Simulation summary

hybrid DFT (HSE06) gives InFrO2 (I-42d) (+2% uniaxial deformation along [100], cell otherwise fixed) a theoretical smallest direct gap of 3.008 eV.
PBEsol0 gives wurtzite CdTe (P63mc) (-0.75% biaxial strain in the (11-20) plane) a theoretical smallest direct gap of 1.909 eV. When CdTe (P63mc) is measured, the band gap is 1.47 eV (film, UV-Vis absorption).
DFT (r2SCAN) predicts that PdRb2F6 (Fm-3m) has a theoretical smallest direct gap of 2.712 eV.
AM05 gives Ga5InAs6 (P31m) a theoretical smallest direct gap of 0.224 eV.
rSCAN gives AgRbCsSb (Ama2) ((001) biaxial strain, ε = -1.5%) a theoretical smallest direct gap of 1.536 eV.
hybrid DFT (HSE06) predicts that TlLiRbSb (R3m) has a theoretical smallest direct gap of 1.258 eV.
HISS predicts that Si6GeCSn4 (C2) ((001) biaxial strain, ε = +2.4%) (remark: doubtful) has a theoretical smallest direct gap of 0.354 eV.
DD-r2SCANH predicts that wolframite InTaO4 (P2/c) has a theoretical smallest direct gap of 6.381 eV.